First-principles data

formula  space group  case  lab value  functional  remark  result
tetragonal Ag1 Na3 O3  P4₂/mnm, no. 136  -  -  PBE0  -  calculated band gap E_g 3.8 eV
cubic BaFeO₃  -  -  BaFeO3 (R3m): volume 13.08 Å³/atom (293 K, diffraction)  MACE-MPA-0 (machine-learned potential)  -  mean atomic volume 13 A^3/atom
InGaAlP3  P3m1  -3% biaxial strain in the (0001) plane, other dimensions held  -  GW (G₀W₀@PBEsol)  -  calculated E_g^dir 1.964 eV
hexagonal Na3Sb  P63/mmc  -0.75% biaxial strain in the (0001) plane  -  WC  -  electron effective mass m* 0.07 m0
trigonal ordered HgSe₀.₅Te₀.₅  P3m1, no. 156  on the lattice of Cd2SeTe  -  GGA-PBE  -  average nearest-neighbor distance ⟨d_NN⟩ 2.729 angstrom; mean distance between the mercury site and the 4 closest atoms 2.770 angstrom
hexagonal Co3 Mn1  P-6m2, no. 187  -  -  SevenNet-0 (machine-learned potential)  -  second-order elastic constant C44 83.24 GPa; Poisson's ratio (Voigt–Reuss–Hill average) 0.303; longitudinal acoustic velocity (polycrystalline average) 6.003 km/s; polycrystalline shear wave velocity 3.190 km/s; Debye temperature from elastic constants 486.9 K
wurtzite AlN  P63mc  +1% biaxial strain in the (10-10) plane, other dimensions held  -  MACE-MPA-0 (machine-learned potential)  -  ΔE vs. the undeformed cell 2.665 meV per atom; mean in-plane stress (negative in compression) 3.979 GPa
Co3Ni2Cu3Al8  Pmm2  at 10 GPa  -  DFT-LDA  -  near-Fermi-level density of states (DOS, window half-width ≈ 0.4 eV) 0.386 states/eV per atom; spin polarisation in the vicinity of the Fermi level 1.78 %
GeSn3S5Se3  Pm  -  -  r²SCAN  doubtful: it includes the strain energy of another functional's geometry  E_form -0.4 eV per atom
BaSrHf2O6  P4/mmm  +0.8% biaxial strain in the (110) plane  -  GGA-PBEsol  -  electron effective mass m* 0.46 m0
cubic Ni  Fm-3m, no. 225  spins alternating (111) planes  -  DFT-LDA  doubtful  near-Fermi-level density of states (DOS, window half-width ≈ 0.4 eV) 2.049 states/eV per atom
orthorhombic O6 Pb2 Ti1 Zr1  Pmm2, no. 25  +1% biaxial strain in the (001) plane  -  MACE-MPA-0 (machine-learned potential)  -  ΔE vs. the undeformed cell 0.550 meV per atom; mean in-plane stress (negative in compression) 0.519 GPa